Calculated properties

HSE06 predicts that Zn2(NH2)Br3 in C2 has a volume per atom of 23 Å3/atom.
r2SCAN+rVV10 predicts that CsRbKSb in F-43m has a volume per atom of 41 Å3/atom.
r2SCAN+rVV10 gives Ca2HfSnN4 in R-3m a volume per atom of 13 Å3/atom.
r2SCAN predicts that LiNi12O13 in C2/m has a volume per atom of 9 Å3/atom.
r2SCAN predicts that SrMg(TeO3)2 in P21/c has a volume per atom of 15 Å3/atom.
r2SCAN predicts that NaAuO2 in C2/m has a volume per atom of 13 Å3/atom.
r2SCAN gives Hf5Zr2N2 in C2/m a volume per atom of 18 Å3/atom.
HSE06 gives LiSm3SiS7 in P63 a volume per atom of 21 Å3/atom.
r2SCAN gives CaAgCdO3 in P-1 a volume per atom of 13 Å3/atom.
r2SCAN predicts that Co5Te8 in P-3m1 has a volume per atom of 22 Å3/atom.
r2SCAN predicts that CoFe3Al8N12 in P3m1 has a volume per atom of 11 Å3/atom.
r2SCAN predicts that Al4GeO8 in P21 has a volume per atom of 11 Å3/atom.
r2SCAN gives K2Ba3Ta2W2O15 in P-3m1 a volume per atom of 14 Å3/atom.
r2SCAN gives Na5Ca2N in R-3m a volume per atom of 32 Å3/atom.
r2SCAN+rVV10 predicts that AgAuAs2Te2 in Cc has a volume per atom of 26 Å3/atom.
r2SCAN predicts that NaZrSb in P4/nmm has a volume per atom of 27 Å3/atom.
r2SCAN+rVV10 gives CaCu2SnGeTe4 in R3m a volume per atom of 26 Å3/atom.
r2SCAN predicts that V2Al2C in R-3m has a volume per atom of 13 Å3/atom.
BEEF-vdW gives LiScAu in Cmcm a volume per atom of 19 Å3/atom.
r2SCAN+rVV10 predicts that Hg(IO3)2 in Pca21 has a volume per atom of 15 Å3/atom. In the lab, Hg(IO3)2 (P21) shows a volume of 15.78 Å³/atom (diffraction).
r2SCAN+rVV10 gives Na3W2O7 in P21/c a volume per atom of 12 Å3/atom.
r2SCAN gives Se6S2 in P21/c a volume per atom of 32 Å3/atom.
r2SCAN gives BaZn(BO3)F in P-6 a volume per atom of 14 Å3/atom. Experiment gives it a volume of 13.59 Å³/atom (diffraction).
r2SCAN predicts that Ra2Sr2HgSi in P21/m has a volume per atom of 41 Å3/atom.
r2SCAN predicts that LiLa2AuO6 in P21/c has a volume per atom of 13 Å3/atom.
r2SCAN predicts that Ge4SiO4TeSe5 in C2 has a volume per atom of 29 Å3/atom.
r2SCAN predicts that VRuB4 in Pmmn has a volume per atom of 9 Å3/atom.
r2SCAN gives NaAl4W3Re4O27 in Pc a volume per atom of 13 Å3/atom.
r2SCAN predicts that La4HfTiNb2O6N6 in P1 has a volume per atom of 13 Å3/atom.
r2SCAN gives Nd4Ti3O12 in R-3 a volume per atom of 12 Å3/atom.
rev-vdW-DF2 gives Hg3S2O6 in P-1 a volume per atom of 17 Å3/atom.
PBEsol predicts that BaNi4 in P-3 has a volume per atom of 19 Å3/atom.